Simulation summary

Tl2CoF4 in I4/mmm by DFT-r2SCAN => atomic volume 16.8 Å³/atom
CdZn₃Se₄ in P-43m, no. 215 by r2SCAN+rVV10 => atomic volume 23.8 Å³/atom
TiAsTe in Immm, no. 71 by DFT-r2SCAN => atomic volume 20.4 Å³/atom; vs measured: volume = 20.00 Å³/atom (153 K, diffraction)
NdPt₂In₇ in I4/mmm, no. 139 by r2SCAN+rVV10 => atomic volume 23.0 Å³/atom
VCo in Cmmm, no. 65, ISPIN = 1 by DFT-r2SCAN => atomic volume 11.4 Å³/atom
Cs₂KSbF₆ in Fm-3m, no. 225 by DFT-r2SCAN => atomic volume 21.3 Å³/atom
LiFe3Ni12 in Im-3m by DFT-r2SCAN => atomic volume 10.8 Å³/atom
Zr₆C₃O₂ in C2/m, no. 12 by DFT-r2SCAN => atomic volume 13.8 Å³/atom
CoH6C4O6 in P21/c by r2SCAN+U+rVV10 => atomic volume 8.7 Å³/atom; vs measured: volume = 10.01 Å³/atom (298 K, diffraction)
TbNiGe in Pnma by DFT-r2SCAN => atomic volume 17.7 Å³/atom
Ti₅Sn in Cmcm, no. 63 by DFT-r2SCAN => atomic volume 17.9 Å³/atom
LaRe₂Si₂ in Imma, no. 74 by DFT-r2SCAN => atomic volume 18.5 Å³/atom; vs measured: volume = 18.08 Å³/atom (diffraction)
ZrGe₃ in Cmcm, no. 63 by DFT-r2SCAN => atomic volume 18.4 Å³/atom
InAlN₂ in Pna2₁, no. 33 by DFT-r2SCAN => atomic volume 12.7 Å³/atom
AgZn₂GaSe₄ in I-4, no. 82 by DFT-r2SCAN => atomic volume 23.8 Å³/atom
CaTi2N3 in Immm by DFT-r2SCAN => atomic volume 11.9 Å³/atom
monoclinic gallium oxide by DFT-r2SCAN => atomic volume 10.5 Å³/atom; vs measured: volume = 10.44 Å³/atom (273 K, diffraction)
Ti4O7 in P-1 by DFT-HSE06 => atomic volume 10.7 Å³/atom; vs measured: volume = 10.56 Å³/atom (diffraction)
Li₂Al₂SiO₆ in C222, no. 21 by DFT-r2SCAN => atomic volume 12.5 Å³/atom
Li₂Ni₃Zn₄ in P-3m1, no. 164 by DFT-PBEsol => atomic volume 11.7 Å³/atom
α-magnesium nitride by DFT-r2SCAN => atomic volume 12.2 Å³/atom
GaAl3N4 in Pm by DFT-r2SCAN => atomic volume 10.7 Å³/atom
Na2SnTe4 in P21/c by DFT-r2SCAN => atomic volume 36.5 Å³/atom
K₂LiAlH₆ in R-3m, no. 166 by DFT-r2SCAN => atomic volume 12.1 Å³/atom
Y2V2O7 in P-1 by r2SCAN+U => atomic volume 14.5 Å³/atom
RuO₃ (ruthenium trioxide) in P6₃22, no. 182 by r2SCAN+rVV10 => atomic volume 10.4 Å³/atom
Ba3RuO6 in P21/c by DFT-r2SCAN => atomic volume 16.7 Å³/atom
NdFeAl₄ in Pmma, no. 51, ISPIN = 1 by DFT-r2SCAN => atomic volume 17.7 Å³/atom
SeS₇ in P1, no. 1 by r2SCAN+rVV10 => atomic volume 26.3 Å³/atom
Cr₅B₂P in I4/mcm, no. 140 by DFT-PBEsol => atomic volume 9.6 Å³/atom
Sm₂Ir₃Ge₅ in Ibam, no. 72 by DFT-r2SCAN => atomic volume 18.3 Å³/atom
Sr₉Ag₂Cd₄O₁₄ in C2/m, no. 12 by DFT-HSE06 => atomic volume 17.1 Å³/atom